First-principles data

Formula & Space group & Case & Functional & Remark & Result & observed \\
\hline
rhombohedral ScTe2Sb3Se & R3m & (11-20) surface, 4.2 Å film & PBE & doubtful & density of states within about 0.2 eV of the Fermi level 0.302 states/eV per atom & - \\
trigonal Ga4AlB3N4As4 & P3m1 & - & PBEsol & - & density of states within about 0.4 eV of the Fermi level 0.066 states/eV per atom; energy of mixing from GaAlNAs and GaBNAs in the P3m1 structure 46.34 meV/atom & - \\
tetragonal EuMnCoAs2 & I-4m2 & (100) surface, 3.9 Å film & PBEsol & doubtful & mean distance to the nearest neighbour 2.444 Å; distance between the film's outermost nuclei 5.046 Å; shortest distance between two atoms 2.278 Å & - \\
HgZnSe2 & R3m & (11-20) surface, 6.2 Å film & HSE06 & - & electron affinity 4.0 eV & - \\
Ga5P4As & R3m & (11-20) surface, 7.9 Å film & PBE & - & electron affinity 4.0 eV & - \\
4H-SiC & P63mc & (10-10) surface, 8.0 Å film, hydrogen-capped & HSE06@PBE & - & electron affinity 1.9 eV & - \\
cubic Zn3P2 & Ia-3 & Sn_P (site 1 of 2), 1 in 16 & r²SCAN & - & lattice constant a 11.42 Å; mean distance from the doped site to its 6 nearest neighbours 2.652 Å; change in volume per atom 2.153 % & - \\
vacancy-ordered double perovskite Cs2HfI6 & - & neutral v_Hf, 36-atom cell & B3LYP & doubtful & calculated widest gap near the Fermi level 1.755 eV & - \\
trigonal Li2F & P-3m1 & B_F, 1 in 9 & PBE+D3(BJ) & - & density of states within about 0.4 eV of the Fermi level 0.153 states/eV per atom & - \\
hexagonal MoNbS4 & P-6m2 & neutral v_Nb, under -1.2% of biaxial strain in the (0001) plane, 24-atom cell & PBE+D3(BJ) & - & mean outward shift of the defect site's first shell of neighbours 0.013 Å; largest shift of a host atom 0.055 Å & - \\
monoclinic In5GaAs6 & Cm & (010) surface, 19.5 Å film & r²SCAN & - & calculated band gap 0.6 eV & - \\
rhombohedral LiSr3AsO6 & R-3c & - & PBEsol & - & density 5.139 g/cm³; mean distance to the nearest neighbour 2.072 Å; lattice constant a 9.507 Å; lattice constant c 10.92 Å; mean distance from As to its 6 nearest neighbours 1.878 Å & - \\
Y2ScInN4 & Cm & Ba substituting for Y (site 2 of 2), 25% Ba & HSEsol & - & calculated widest gap near the Fermi level 1.176 eV; calculated gap between filled and empty levels 0.494 eV; net spin moment of the cell 1 μB; largest spin moment on one atom 0.435 μB & - \\
Ta2GaC & - & (10-10)-oriented film, about 8 Å thick (on the ordered crystal's own axes) & PBEsol & - & work function 4.4 eV & - \\
monoclinic YScTa2O8 & P2 & - & r²SCAN & - & lattice constant a 4.967 Å; lattice constant b 5.676 Å; lattice constant c 5.190 Å; β of the conventional cell 93.26 ° & - \\
orthorhombic Fe2CoNi & Pmma & - & optB88-vdW & - & density of states within about 0.4 eV of the Fermi level 1.234 states/eV per atom; spin polarisation near the Fermi level -13.19 %; largest spin moment on one atom 2.503 μB & - \\
brunogeierite (GeFe2O4) & - & - & PBEsol & - & volume 10 Å³/atom & volume 10.63 Å³/atom (diffraction) \\
rhombohedral Li2Mg4PtNi & R-3m & neutral Pt_Mg (next to 4 Li, 1 Ni and 3 Pt), 32-atom cell & PBE & - & density of states within about 0.4 eV of the Fermi level 0.412 states/eV per atom & - \\
Ti4Si3Ge & Cmmm & - & PET-OMAD-S (machine-learned potential) & - & shear modulus (Hill average) 47.28 GPa; Young's modulus (Hill average) 126.1 GPa & - \\
GeCrTe3 & - & V substituting for Cr in a sheet, 25% V & r²SCAN & - & ionization energy 5.2 eV & - \\
Cd2HgZn2S5 & R3m & neutral Cd vacancy (site 2 of 2), 30-atom cell & r²SCAN & - & mean outward shift of the defect site's first shell of neighbours -0.150 Å; largest shift of a host atom 0.204 Å & - \\
rhombohedral InGaN2 & R3m & (11-20) surface, 8.5 Å film & r²SCAN & doubtful: it includes the strain energy of another functional's geometry & surface energy 1.5 J/m2 & - \\
Mg3Se2S & Cmc21 & - & PBEsol & - & calculated band gap 2.7 eV & - \\
tetragonal NaYBi & I4/mmm & (100) surface, 7.2 Å film & PBEsol & - & mean distance to the nearest neighbour 3.138 Å; distance between the film's outermost nuclei 5.492 Å; shortest distance between two atoms 3.079 Å & - \\